AM05 gives InKS2 (P3m1) a V/N of 26.5 Å^3/atom. Measurements on InKS2 (C2/c) find a volume of 27.91 Å³/atom (diffraction). GGA-PBEsol gives barium nickelate (BaNiO3) (P6_3mc) (ε_[11-20] = -1.5%, uniaxial) (remark: doubtful) an ε_∞ (isotropic average) of 6.386 and a zero-frequency electronic refractive index (directional average) of 2.527.